Computed values

Within PBEsol, NiBiNO [P4/nmm] (at 6 GPa) is found to have an average volume per atom of 12.5 Å³/atom. Within AM05, BaPtHgGa2 [I-4m2] is found to have an average volume per atom of 22.5 Å³/atom. C4H6O2 [No. 14] (at a pressure of 3 GPa) was studied in r²SCAN+D3(BJ), where its average volume per atom equals 7.2 Å³/atom. When C4H6O2 (P21/c) at ambient pressure is measured, the volume is 8.96 Å³/atom (180 K, diffraction). Within r²SCAN, TlSbF6 [R-3m] (started as C2/m) is found to have an average volume per atom of 16.5 Å³/atom. Mn1 S3 Se3 Sn2 [No. 8] was studied in rVV10, where its average volume per atom equals 23.7 Å³/atom. Within PET-OMat-S (machine-learned potential), Ge2 Pb1 Si1 [No. 38] is found to have an average volume per atom of 27.2 Å³/atom. IrSeBr [Pmmn] (at 1 GPa) was studied in r²SCAN+D3(BJ), where its average volume per atom equals 22.5 Å³/atom. triclinic Mg2V2O7 was studied in HISS, where its average volume per atom equals 12.0 Å³/atom. Experiment gives it a volume of 12.13 Å³/atom (diffraction). Pt1 Te6 Ti2 [No. 12] (at a pressure of 6 GPa) was studied in HSE06+D3(BJ) (remark: doubtful: this method may have relaxed the cell to another structure than the given one), where its average volume per atom equals 22.1 Å³/atom. La4IrSeS2 [P2/m] (-1.2% uniaxial strain along [001]) was studied in PET-OMAD-S (machine-learned potential), where its average volume per atom equals 25.7 Å³/atom. N2 Sc8 Si3 Sn1 [No. 38] was studied in PET-OMat-S (machine-learned potential), where its average volume per atom equals 18.8 Å³/atom. Sr2CaRhS6 [P21/c] was studied in PET-OMat-S (machine-learned potential), where its average volume per atom equals 22.8 Å³/atom. Within PBEsol, Ag4 In1 Sc5 [No. 123] is found to have an average volume per atom of 19.8 Å³/atom. Ba3 In2 Se6 [No. 139] was studied in PBEsol, where its average volume per atom equals 31.3 Å³/atom. Within PBEsol, In1 Lu2 Ni4 Si3 [No. 115] is found to have an average volume per atom of 15.1 Å³/atom. anti-CdI2-type Ti2O was studied in r²SCAN, where its average volume per atom equals 12.2 Å³/atom. NaCl-type CdTe was studied in rMS-RPBEl, where its average volume per atom equals 28.1 Å³/atom. Measurements on CdTe (F-43m) find a volume of 34.01 Å³/atom (diffraction). Within PBEsol, Cu1 Sc1 Ti1 [No. 129] is found to have an average volume per atom of 16.8 Å³/atom. As1 Ga2 In2 Sb3 [No. 99] was studied in MS-B86bl, where its average volume per atom equals 25.0 Å³/atom. Within PBEsol, La5RuSe4 [I4/m] is found to have an average volume per atom of 27.2 Å³/atom. Within r²SCAN, Ni4CuSn2Sb [I4/mmm] is found to have an average volume per atom of 16.4 Å³/atom. Within PET-OMat-S (machine-learned potential), YTa4Mn5 [P4/mmm] is found to have an average volume per atom of 15.1 Å³/atom. Cr1 Mo1 V2 [No. 123] was studied in PBEsol, where its average volume per atom equals 13.0 Å³/atom. Within r²SCAN+SOC, Ge1 Pd1 Ti1 [No. 189] (uniaxial [0001] strain of +0.8%) is found to have an average volume per atom of 15.6 Å³/atom. When unstrained Ge1 Pd1 Ti1 (P-62m) is measured, the volume is 15.52 Å³/atom (293 K, diffraction). C1 Se2 [No. 164] was studied in rVV10, where its average volume per atom equals 17.6 Å³/atom. TaVSi6C8 [Pm] (-3% uniaxial strain along [100]) was studied in MACE-MPA-0 (machine-learned potential), where its average volume per atom equals 10.9 Å³/atom. Within PBEsol, C1 In2 Ti6 [No. 225] is found to have an average volume per atom of 16.0 Å³/atom. Within CHGNet 0.3.0 (machine-learned potential), C2 Co1 Pu1 [No. 38] (under biaxial strain of +2.25% in the (001) plane) is found to have an average volume per atom of 12.5 Å³/atom. Within r²SCAN+D3(BJ)-ATM, C8H7BrS2 [No. 2] is found to have an average volume per atom of 12.1 Å³/atom. Within HSE06, Al3 Au1 O6 [No. 2] (at a pressure of 6 GPa) is found to have an average volume per atom of 9.7 Å³/atom. Cr1 F4 Sr1 [No. 140] (ferromagnetic) was studied in r²SCAN, where its average volume per atom equals 14.7 Å³/atom. Experiment gives Cr1 F4 Sr1 (I4/mcm) a volume of 14.64 Å³/atom (diffraction). Within PBEsol, Fe3 Nb1 Ta2 [No. 123] is found to have an average volume per atom of 13.9 Å³/atom.